We ran r²SCAN+rVV10 on Ba2Zn4AlGaSn2 [Amm2] and found that its volume is 23.5 Å3/atom. In experiments on unstrained PtSn2 (Fm-3m), the volume is 22.19 Å³/atom (diffraction). When fluorite-type PtSn2 [Fm-3m] (-1% biaxial strain in the (111) plane) is calculated with optB88-vdW, the volume is 24.1 Å3/atom. We ran r2SCAN on BaSr2Ca3As6 [R32] and found that its volume is 29.7 Å3/atom. When Sc4NbTe4 [C2/m] is calculated with r2SCAN, the volume is 26.1 Å3/atom. When Tl3VO4 [Imm2] (+1.5% uniaxial strain along [100]) is calculated with r2SCAN, the volume is 19.8 Å3/atom. We ran rVV10 on Mn2Ga2S5 [P-3m1] (remark: not the ground state) and found that its volume is 20.2 Å3/atom. When rhenium nitride tetrachloride [I4] is calculated with r²SCAN+rVV10, the volume is 22.5 Å3/atom. We ran HISS on CrNi [P4/mmm] and found that its volume is 10.5 Å3/atom. When CrFe2ZnN [P4/mmm] is calculated with MACE-MPA-0 (machine-learned potential), the volume is 11.0 Å3/atom. When PtAl3 [R-3m] is calculated with HSE06, the volume is 15.7 Å3/atom. We ran PBEsol on Ti4PAsBiSb [P2/m] and found that its volume is 18.6 Å3/atom. When Ga2Al3As5 [Cm] (under an applied pressure of 4 GPa) is calculated with r2SCAN, the volume is 21.8 Å3/atom. Experiment gives unstrained ZrO (Fm-3m) a volume of 12.33 Å³/atom (diffraction). We ran r2SCAN on hexagonal ZrO [P-62m] (-0.8% uniaxial strain along [1-100]) and found that its volume is 12.8 Å3/atom. We ran Stillinger-Weber (force field) on CdHgS2 [P-4m2] and found that its volume is 25.0 Å3/atom. When AuAlS2 [P2/c] (+2.25% axial strain in the [001] direction) is calculated with N12, the volume is 18.4 Å3/atom. We ran HSE06 on KMg4Sb3 [R-3m] ((0001)-plane biaxial strain: +3%) and found that its volume is 31.9 Å3/atom. We ran TM on CuPt4Al5 [P4/m] and found that its volume is 14.0 Å3/atom. When Sn3Si [Pmma] is calculated with GFN1-xTB (tight binding), the volume is 30.6 Å3/atom. When BaInGa3 [I-4m2] is calculated with PET-MAD-S 1.6 (machine-learned potential), the volume is 24.2 Å3/atom. When Sc2InAlN4 [P2/m] is calculated with LDA, the volume is 10.6 Å3/atom. When calcium hafnate [R3c] is calculated with WC, the volume is 12.8 Å3/atom. Experiment gives CaZnSn (P63mc) at ambient pressure a volume of 23.86 Å³/atom (diffraction). When CaZnSn [P6_3mc] (under an applied pressure of 0.5 GPa) is calculated with HSE06, the volume is 23.7 Å3/atom. As measured, unstrained ZnS (8-layer polytype, P63mc) has a volume of 19.71 Å³/atom (diffraction). We ran MACE-MPA-0 (machine-learned potential) on 8H-zinc sulfide [P6_3mc] ((10-10)-plane biaxial strain: -2.4%) and found that its volume is 19.7 Å3/atom. We ran r2SCAN on MgScCu4 [F-43m] (+1% axial strain in the [111] direction) and found that its volume is 14.4 Å3/atom. When Eu2FeH6 [Fm-3m] is calculated with r2SCAN, the volume is 10.7 Å3/atom. We ran HSE06 on Ca2GaAl [Cmcm] and found that its volume is 25.1 Å3/atom. In the lab, InS (Pnnm) shows a volume of 23.29 Å³/atom (diffraction). We ran N12 on indium monosulfide [Pnnm] and found that its volume is 24.7 Å3/atom. We ran r2SCAN on CsRbPbBrI3 [Imm2] and found that its volume is 50.5 Å3/atom. When Rb2SrCd2S4 [C2/m] ((001)-plane biaxial strain: -2%) is calculated with PBEsol, the volume is 27.1 Å3/atom. When Sc5Co4Pt [P4/mmm] is calculated with r²SCAN+rVV10, the volume is 15.8 Å3/atom. We ran OFR2 on AuPdSb [P213] and found that its volume is 20.4 Å3/atom. When Ba3Al2 [P-3m1] is calculated with r2SCAN, the volume is 42.6 Å3/atom.